Simulation summary

HSE06 predicts that perovskite YRuO3 (biaxially strained by +0.8% in the (010) plane) (remark: doubtful) has a computed band gap of 1.38 eV. Experimentally, unstrained YRuO3 (Pnma) has a band gap of 0.07 eV (temperature dependence of resistivity).

PBEsol predicts that Al3 Cu1 (Pmmn, no. 59) has a computed band gap of 0.00 eV.

QSGW gives Al1 P1 S2 Te2 (P1, no. 1) a computed band gap of 2.20 eV.

HSE06+D3(BJ) predicts that C2 Nb4 S1 Se1 Te2 (Cm, no. 8) (+1.5% biaxial strain in (100), no Poisson relaxation) has a computed band gap of 0.00 eV.